DFT results

formula & space group & case & method & remark & result & lab value \\
\hline
GaSr$_{4}$Si$_{3}$ & Pmm2, #25 & - & r2SCAN & - & longest Ga bond length in the first coordination shell 2.550 Å & - \\
Pd$_{4}$CoFe & P2$_{1}$/m, #11 & - & HSE06 & doubtful: it includes the strain energy of another functional's geometry & formation energy from the elements -0.32 eV per atom & - \\
Mo$_{3}$W$_{4}$ & R$\bar{3}$m, #166 & - & PBEsol & - & B$_{0}$ 306 GPa & - \\
β-SrSi$_{2}$ & - & - & r2SCAN & - & formation energy from the elements -0.42 eV per atom & formation enthalpy -120.9 kJ/mol (298 K, Knudsen effusion mass spectrometry and weight loss) \\
PbTa$_{3}$ & I$\bar{4}$2m, #121 & -3% biaxial strain in the (110) plane & SevenNet-l3i5 (machine-learned potential) & - & strain energy 5.965 meV atom⁻¹; ⟨σ$_{∥}$⟩ (tension positive) -3.097 GPa & - \\
In$_{5}$LiS$_{4}$Se$_{4}$ & P$\bar{4}$2m, #111 & - & PBEsol & - & elastic tensor component C$_{33}$ 32.09 GPa; elastic tensor component C$_{44}$ 19.09 GPa; Voigt-Reuss-Hill Poisson ratio ν$_{VRH}$ 0.272; longitudinal sound velocity v$_{l}$ (polycrystalline) 3.241 km s⁻¹; aggregate shear-wave velocity V$_{S}$ 1.815 km s⁻¹; θ$_{D}$^el 203.3 K & - \\
NiSr$_{2}$I & P2$_{1}$/m, #11 & - & r2SCAN & - & near-Fermi-level density of states (DOS, window half-width ≈ 0.2 eV) 0.542 states/eV per atom & - \\
TaBiSr$_{2}$O$_{6}$ & C2/m, #12 & - & PBEsol & - & directional harmonic mean hole mass ⟨1/m$_{h}$*⟩⁻¹ 0.488 m0; isotropic shear modulus μ (Hill approximation) 52.20 GPa; E$_{VRH}$ 138.9 GPa; Voigt-Reuss-Hill Poisson ratio ν$_{VRH}$ 0.331; longitudinal sound velocity v$_{l}$ (polycrystalline) 5.250 km s⁻¹ & - \\
Al$_{4}$AgNiCo$_{2}$ & Pmm2, #25 & - & PBEsol & - & B$_{0}$ 164 GPa & - \\
Ba2CuP2 & Cmc21 & - & r2SCAN & - & density ρ 4.507 g/cm3; average distance from each atom to its closest neighbor 2.668 Å; lattice parameter a 4.156 Å; b-axis length 17.94 Å; cell parameter along the c axis 7.911 Å; ⟨d$_{NN}$⟩ (Cu site, 4-fold coordination) 2.581 Å & - \\
Mn$_{3}$NbHfGe$_{4}$ & Fmm2, #42 & - & PBEsol & - & near-Fermi-level density of states (DOS, window half-width ≈ 0.2 eV) 0.576 states/eV per atom; near-E$_{F}$ spin polarization 1.75 %; largest atomic spin magnetic moment 1.852 Bohr magnetons & - \\
Zn$_{3}$AuTi$_{4}$ & P4/mmm, #123 & - & r2SCAN & - & V/N 15.6 Å^3/atom & - \\